crystal  symmetry  system  expt.  functional  remark  result
Ta3Ru4Cu  Pmmm  -  -  r2SCAN+SOC  -  E_form -0.4 eV per atom
hP12-WB2  P63/mmc  -  band gap 0 eV (metallic, no gap)  LDA (VWN)  -  calculated band gap 0.0 eV
tetragonal BaPd2P2  I4/mmm  -  -  r2SCAN  -  density of states N(E) averaged over approximately EF ± 0.2 eV 0.635 states/eV per atom; intraband plasma frequency ωp (isotropic average) 4.737 eV; ħω_p,ab 5.503 eV; bare c-axis plasma frequency ωp,c 2.597 eV; direction-averaged ρλ 12.34 10⁻¹⁶ Ω m²; in-plane ρλ product 9.317 10⁻¹⁶ Ω m²
Si6GeC5  P31m  -  -  LDA  -  volume 11 Å³ per atom
tetragonal SrRhGe3  I4mm  P = 7.5 GPa  -  SevenNet-0 (machine-learned potential)  -  volume 19 Å³ per atom
trigonal Ge5SnS5Te  P3m1  -  -  MACE-MPA-0 (machine-learned potential)  doubtful: it relaxed to a cell whose proportions differ from the given one's by over 8%  Voigt–Reuss–Hill shear modulus 8.69 GPa; Hill Young's modulus EH 22.47 GPa; C11 45.14 GPa; C12 26.36 GPa; C13 18.56 GPa; C33 13.11 GPa
tetragonal LaRhBN  P4/nmm  -  -  r2SCAN  -  density of states N(E) averaged over approximately EF ± 0.2 eV 0.201 states/eV per atom
chalcopyrite In0.5Ga0.5Sb  -  -  In0.5Ga0.5Sb (alloy, F-43m): band gap 0.43 eV  optB88-vdW  -  calculated band gap 0.0 eV
Ca4N2HBr  R-3m  -  -  r2SCAN+SOC  -  E_form -1.3 eV per atom
Sb2SnSe5  P1  -  -  r2SCAN+D3(BJ)  without LO-TO splitting  highest phonon wavenumber at q = 0 (without LO–TO splitting) 247 1/cm
trigonal germanium disulfide (GeS2)  P3_121  (0001) plane strained biaxially by -1.5%  -  r2SCAN  without LO-TO splitting  highest phonon wavenumber at q = 0 (without LO–TO splitting) 411 1/cm
cubic tin telluride  -  uniaxial ε_[110] = +3%, ε⊥ = 0  unstrained SnTe (rock salt, Fm-3m): band gap 0.18 eV  HSE06  -  calculated band gap 0.2 eV
monoclinic In4NP2As  Pm  -  -  MACE-MPA-0 (machine-learned potential)  -  volume 24 Å³ per atom
tetragonal Ti2CuPd5  I4/mmm  -3.6% (001) biaxial strain, out-of-plane dimension fixed  -  LDA  -  magnetization M 0.0 Bohr magnetons per atom
SrGeP2  I-42d  -  -  SevenNet-0+D3(BJ) (machine-learned potential)  doubtful: it relaxed to a cell whose proportions differ from the given one's by over 8%; without LO-TO splitting  highest phonon wavenumber at q = 0 (without LO–TO splitting) 327 1/cm
monoclinic Ta2Nb2CN  Pm  -  -  HSE06  -  calculated band gap 0.0 eV
monoclinic NaLi2Nb3O6  Cm  -  -  r2SCAN  -  total (electronic + ionic) dielectric constant 14
NaAg4Br5  I4/mmm  -0.8% biaxial strain in the (001) plane  -  HSE06  -  volume 25 Å³ per atom
trigonal InAl5AsSb5  P3m1  P = 3 GPa  -  HSE06  -  calculated band gap 1.4 eV
trigonal Ga2PBi  P3m1  -  -  MS-PBEl  -  density of states N(E) averaged over approximately EF ± 0.2 eV 0.146 states/eV per atom
wurtzite-derived Mg2PN3  -  (100) plane strained biaxially by -1%  -  PBEsol  -  min. optical phonon freq. at Γ (imag. as negative) 235.6 1/cm; mean electronic dielectric constant ε∞ 4.284; zero-frequency electronic refractive index (directional average) 2.070
trigonal Pd3AuSn2  P-3m1  -  -  r2SCAN  -  density of states N(E) averaged over approximately EF ± 0.2 eV 0.350 states/eV per atom; intraband plasma frequency ωp (isotropic average) 6.254 eV; ħω_p,ab 6.712 eV; bare c-axis plasma frequency ωp,c 5.219 eV; direction-averaged ρλ 11.22 10⁻¹⁶ Ω m²; in-plane ρλ product 9.827 10⁻¹⁶ Ω m²
GaNbO4  C2/m  +1.5% biaxial strain in the (001) plane  -  PBEsol  -  calculated direct band gap 3.742 eV
monoclinic RbK3Zn2Se4  Cm  -  -  LDA  -  E_form -1.1 eV per atom
tetragonal Ti2ZnPb  P4/mmm  -  -  PET-MAD-S 1.6 (machine-learned potential)  -  E_form -0.1 eV per atom
cubic SrAlF6  Fm-3m  -  -  TPSS  -  volume 19 Å³ per atom
Ga5AlP4As2  P3m1  -2% uniaxial strain along [11-20]  -  r2SCAN  -  volume 21 Å³ per atom
monoclinic iron chromium sulfide (FeCr2S4)  C2/m  -  -  PBEsol+DMFT  -  largest persistent d-electron local moment in the paramagnet 0.822 μB; largest instantaneous d-shell moment m_inst 2.133 μB; quasiparticle mass renormalization 1.879
Ni4PtAl5  P4/mmm  -  -  MACE-MPA-0 (machine-learned potential)  -  E_form -0.7 eV per atom
rhombohedral Hf2BSe  R3m  -  -  MACE-MPA-0 (machine-learned potential)  -  bulk modulus B 167 GPa
cubic cobalt digermanide (CoGe2)  Fm-3m  -  -  PET-OMat-S (machine-learned potential)  -  total energy with respect to the I4/mcm structure -6.32 meV/atom
monoclinic Na2YBiSe4  P2/m  -  -  PBEsol  -  volume 26 Å³ per atom